First-principles data

Formula  Space group  Case  experimental value  Method  Result
Rb2PdHg2Cl8  C2/m  +0.75% shear strain between [010] and [001]  -  HSE12  calculated minimum direct energy gap 3.920 eV
InBr₂Cl  #1  -  -  DD-r2SCANH  calculated minimum direct energy gap 5.172 eV
ordered GaP₀.₅As₀.₂₅Sb₀.₂₅  #115  -  -  HSE06  calculated minimum direct energy gap 1.267 eV
Li₃NbSeTe₃  #160  -  -  HSE06  calculated minimum direct energy gap 1.008 eV
rutile SnO₂  #136  -3% uniaxial deformation along [001], cell otherwise fixed  unstrained SnO2 (P42/mnm): band gap = 3.6 eV (bulk)  vdW-DF3-opt1  calculated minimum direct energy gap 1.347 eV
KIrTe₂  #164  -  -  LDA+SOC  calculated minimum direct energy gap 0.844 eV
CdSnTeO₆  #149  with the lattice vectors of CdGeTeO₆  -  r2SCAN0  calculated minimum direct energy gap 5.792 eV
NSe₂O  #2  at 1 GPa  -  optB88-vdW  calculated minimum direct energy gap 1.190 eV
ordered Mg₀.₅Cd₀.₅Te  #160  uniaxial [0001] strain of -1%  -  HSE06  calculated minimum direct energy gap 2.178 eV; elastic strain energy 0.509 meV atom⁻¹; applied uniaxial stress (σ > 0 for tension) -0.488 GPa
BiPS₂I₂  #6  with the lattice vectors of BiPSe₂I₂  -  rVV10  calculated minimum direct energy gap 0.941 eV
CsRbGeBr₄  #107  ε_biax = -1% in the (110) plane  -  HSE06  calculated minimum direct energy gap 1.669 eV
tetragonal perovskite SrHfO₃  -  ε_biax = +3% in the (100) plane  SrHfO3 (Pnma): band gap = 6.1 eV (film, spectroscopic ellipsometry)  HSE06  calculated minimum direct energy gap 5.337 eV